galena (PbS) (Fm3̄m), biaxially strained by +1.5% in the (001) plane; PBE (remark: without LO-TO splitting); highest phonon wavenumber at q = 0 (without LO–TO splitting): 40 1/cm [observed: unstrained PbS (Fm-3m): highest zone-centre phonon 65.04 cm⁻¹ (300 K, zone-centre TO phonon)]
vacancy-ordered double perovskite Cs2SnCl6 (Fm-3m); PBE (remark: without LO-TO splitting); highest phonon wavenumber at q = 0 (without LO–TO splitting): 279 1/cm [observed: highest zone-centre phonon 308 cm⁻¹ (vacancy-ordered double perovskite, powder, Raman spectroscopy)]
wurtzite ZnO (P63mc); LDA (remark: without LO-TO splitting); highest phonon wavenumber at q = 0 (without LO–TO splitting): 555 1/cm [observed: highest zone-centre phonon 551.7 cm⁻¹ (single crystal, 10 K, inelastic neutron scattering)]
L12 Ag₃In, at 15 GPa; CHGNet 0.3.0 (machine-learned potential) (remark: without LO-TO splitting); highest phonon wavenumber at q = 0 (without LO–TO splitting): 190 1/cm
scandium indium gallium nitride (Sc₄InGaN₆) (Pm); MACE-MPA-0 (machine-learned potential) (remark: without LO-TO splitting); highest phonon wavenumber at q = 0 (without LO–TO splitting): 612 1/cm
RbAgS (P4/nmm); PBEsol+D3(BJ) (remark: without LO-TO splitting); highest phonon wavenumber at q = 0 (without LO–TO splitting): 243 1/cm
Nb-Mo-Pt-Al compound Nb₃Mo₃PtAl (R3); SevenNet-l3i5 (machine-learned potential) (remark: without LO-TO splitting); highest phonon wavenumber at q = 0 (without LO–TO splitting): 309 1/cm
wurtzite MgTe (P63mc), +2% biaxial strain in the (11-20) plane, other dimensions held; PBEsol (remark: without LO-TO splitting); highest phonon wavenumber at q = 0 (without LO–TO splitting): 249 1/cm